DFT results

At the DFT (LDA) level, Al2NP (space group P3m1) (remark: without LO-TO splitting) shows a highest phonon wavenumber at q = 0 (without LO–TO splitting) of 736 cm-1. According to GFN1-xTB (tight binding), trigonal SnSi₃Ge₄ (space group P3m1) (at 1.5 GPa) (remark: without LO-TO splitting) has a highest phonon wavenumber at q = 0 (without LO–TO splitting) of 429 cm-1. At the DFT (LDA) level, rhombohedral vanadium diselenide (space group R3m) (remark: without LO-TO splitting) shows a highest phonon wavenumber at q = 0 (without LO–TO splitting) of 334 cm-1. According to DFT (r2SCAN), tetragonal PtMo₂Ti₃ (space group P4/mmm) (remark: without LO-TO splitting) has a highest phonon wavenumber at q = 0 (without LO–TO splitting) of 300 cm-1. According to DFT (r2SCAN), rhombohedral RuLaBa₂O₆ (space group R3̄) (+2% uniaxial strain along [11-20], other dimensions held) (remark: not the ground state; without LO-TO splitting) has a highest phonon wavenumber at q = 0 (without LO–TO splitting) of 720 cm-1. At the SevenNet-0 (machine-learned potential) level, SrYGa4 (space group I-4m2) (remark: without LO-TO splitting) shows a highest phonon wavenumber at q = 0 (without LO–TO splitting) of 211 cm-1. According to PET-OMat-S (machine-learned potential), tetragonal Al₄CuRh₅ (space group P4/mmm) (remark: without LO-TO splitting) has a highest phonon wavenumber at q = 0 (without LO–TO splitting) of 384 cm-1. At the DFT (PBEsol) level, rhombohedral IrBaAs₂ (space group R3̄m) (remark: without LO-TO splitting) shows a highest phonon wavenumber at q = 0 (without LO–TO splitting) of 203 cm-1. According to DFT (r2SCAN), monoclinic MgCa₂N₂ (space group C2/m) (+1% biaxial strain in the (001) plane) (remark: without LO-TO splitting) has a highest phonon wavenumber at q = 0 (without LO–TO splitting) of 571 cm-1. At the DFT (r2SCAN) level, Ti2AlAg (space group P4/mmm) (remark: doubtful: a missing or small moment may come from starting with too little spin, or none; without LO-TO splitting) shows a highest phonon wavenumber at q = 0 (without LO–TO splitting) of 319 cm-1. At the DFT (PBEsol) level, orthorhombic BiPtTe (space group Pmn2₁) (on the lattice of PtSbTe) (remark: without LO-TO splitting) shows a highest phonon wavenumber at q = 0 (without LO–TO splitting) of 185 cm-1. According to DFT (LDA), trigonal Ge₂S₂SeTe (space group P3m1) (remark: without LO-TO splitting) has a highest phonon wavenumber at q = 0 (without LO–TO splitting) of 369 cm-1. At the DFT (PBEsol) level, MnAu5 (space group P-62m) (+6.75% shear strain between [0001] and [1-100]) (remark: without LO-TO splitting) shows a highest phonon wavenumber at q = 0 (without LO–TO splitting) of 181 cm-1. At the DFT (PBEsol) level, cubic WV₄Hf (space group F4̄3m) (remark: without LO-TO splitting) shows a highest phonon wavenumber at q = 0 (without LO–TO splitting) of 363 cm-1. At the DFT (PBEsol) level, Al3PAs2 (space group I-4m2) (at 1 GPa) (remark: without LO-TO splitting) shows a highest phonon wavenumber at q = 0 (without LO–TO splitting) of 428 cm-1. According to MACE-MPA-0 (machine-learned potential), AlB2-type NbB2 (space group P6/mmm) (+3.6% shear strain between [11-20] and [0001]) (remark: without LO-TO splitting) has a highest phonon wavenumber at q = 0 (without LO–TO splitting) of 764 cm-1. At the DFT (PBEsol) level, rhombohedral TiMg₂GeSe₆ (space group R3) (remark: without LO-TO splitting) shows a highest phonon wavenumber at q = 0 (without LO–TO splitting) of 267 cm-1. At the DFT (PBEsol) level, rhombohedral LuRbTe₂ (space group R3̄m) (on the lattice of CsLuTe2) (remark: without LO-TO splitting) shows a highest phonon wavenumber at q = 0 (without LO–TO splitting) of 141 cm-1. According to DFT (PBEsol), orthorhombic Pt₂ScLa (space group Amm2) (on the lattice of LaYPt2) (remark: without LO-TO splitting) has a highest phonon wavenumber at q = 0 (without LO–TO splitting) of 156 cm-1. At the DFT (PBEsol) level, tetragonal PbGeTe₄ (space group I422) (+0.5% biaxial strain in the (001) plane) (remark: without LO-TO splitting) shows a highest phonon wavenumber at q = 0 (without LO–TO splitting) of 164 cm-1. According to PET-MAD-S 1.6 (machine-learned potential), trigonal copper germanium selenide (space group P31m) (remark: without LO-TO splitting) has a highest phonon wavenumber at q = 0 (without LO–TO splitting) of 252 cm-1. According to MACE-MPA-0 (machine-learned potential), PtNi2Ge4 (space group R-3m) (remark: without LO-TO splitting) has a highest phonon wavenumber at q = 0 (without LO–TO splitting) of 228 cm-1. According to DFT (PBEsol), tetragonal K₄H₃F (space group I4/mmm) (at 3 GPa) (remark: without LO-TO splitting) has a highest phonon wavenumber at q = 0 (without LO–TO splitting) of 732 cm-1. According to DFT (PBEsol), CsLiWO4 (space group I-4) (remark: without LO-TO splitting) has a highest phonon wavenumber at q = 0 (without LO–TO splitting) of 953 cm-1. At the DFT (PBEsol) level, Rh3Sn (space group I4/mmm) (-1% biaxial strain in the (100) plane) (remark: without LO-TO splitting) shows a highest phonon wavenumber at q = 0 (without LO–TO splitting) of 232 cm-1. At the DFT (PBEsol) level, chalcopyrite copper indium sulfide (space group I4̄2d) (+1% biaxial strain in the (001) plane) (remark: without LO-TO splitting) shows a highest phonon wavenumber at q = 0 (without LO–TO splitting) of 315 cm-1. In the lab, unstrained CuInS2 (I-42d) shows a highest zone-centre phonon of 328 cm⁻¹ (infrared spectroscopy). According to hybrid DFT (HSE06), monoclinic LiSeAsS (space group Pm) (remark: without LO-TO splitting) has a highest phonon wavenumber at q = 0 (without LO–TO splitting) of 417 cm-1. At the DFT (PBEsol) level, La3In2Ga (space group P-3m1) (+0.75% uniaxial strain along [11-20]) (remark: without LO-TO splitting) shows a highest phonon wavenumber at q = 0 (without LO–TO splitting) of 145 cm-1. According to MACE-MPA-0 (machine-learned potential), SrPdAuSi2 (space group I-4m2) (+2.4% uniaxial strain along [110], other dimensions held) (remark: without LO-TO splitting) has a highest phonon wavenumber at q = 0 (without LO–TO splitting) of 297 cm-1. According to DFT (PBEsol), trigonal VNbZrN₃ (space group P3̄m1) (remark: without LO-TO splitting) has a highest phonon wavenumber at q = 0 (without LO–TO splitting) of 681 cm-1. According to hybrid DFT (HSE06), tetragonal AlNiCo₂ (space group P4/mmm) (-3% uniaxial strain along [110]) (remark: without LO-TO splitting) has a highest phonon wavenumber at q = 0 (without LO–TO splitting) of 364 cm-1. According to SevenNet-l3i5 (machine-learned potential), Ba2SrRuSe6 (space group I4/m) (remark: without LO-TO splitting) has a highest phonon wavenumber at q = 0 (without LO–TO splitting) of 201 cm-1.